First-principles data

At the PBEsol level, LiMg2Pt in Fm-3m shows an atomic volume of 16.1 Å³/atom. According to rev-vdW-DF2, monoclinic ordered AgGaS0.25Se1.75 in No. 6 has an atomic volume of 24.3 Å³/atom. According to r2SCAN, In2GaAlSb4 in R3m has an atomic volume of 32.2 Å³/atom. According to Stillinger-Weber (force field), tetragonal ordered CdS0.5Se0.5 in No. 115 (-1% uniaxial strain along [100]) has an atomic volume of 26.1 Å³/atom. According to r2SCAN, tetragonal SnWO5 in No. 107 (at 5 GPa) has an atomic volume of 17.7 Å³/atom. According to PBE+D3(BJ), trigonal ordered In0.25Ga0.75Te in No. 156 has an atomic volume of 31.0 Å³/atom. According to PBE, orthorhombic ordered Hf0.5Ti0.5GeSi in No. 22 has an atomic volume of 16.2 Å³/atom. At the PBEsol level, cubic AgGa in No. 221 shows an atomic volume of 16.9 Å³/atom. In experiments on it, the volume is 15.94 Å³/atom (diffraction). At the PET-MAD-S 1.6 (machine-learned potential) level, orthorhombic HfTiN in No. 65 (-1.5% biaxial strain in the (001) plane) shows an atomic volume of 13.5 Å³/atom. At the PET-MAD-S 1.6 (machine-learned potential) level, trigonal ordered Ga0.75Al0.25As in No. 156 (at 4 GPa) shows an atomic volume of 21.7 Å³/atom. At the LDA level, Mg5ZnO6 in Cmmm (+0.5% biaxial strain in the (001) plane) shows an atomic volume of 9.4 Å³/atom. According to PBE, monoclinic In3P2As in No. 8 (-2% biaxial strain in the (001) plane) has an atomic volume of 27.1 Å³/atom.